Q: What does r²SCAN+rVV10 give for C54 titanium digermanide (Fddd)?
A: The volume is 15.7 Å³ per atom.
In the lab, it shows a volume of 15.97 Å³/atom (diffraction).

Q: What does r²SCAN+rVV10 give for Na2ThN2 (P-3m1)?
A: The formation energy is -0.91 eV per atom.

Task: estimate the DFT-HSE06 result for Sn5B2O13 (P2).
Answer: theoretical least direct gap 3.14 eV and theoretical band gap with spin-orbit coupling 3.15 eV

Q: What does r²SCAN+rVV10 give for Ag2Te (silver telluride) (Fd-3m)?
A: The volume is 25.0 Å³ per atom.
Experiment gives Ag2Te (P21/c) a volume of 22.58 Å³/atom (295 K, diffraction).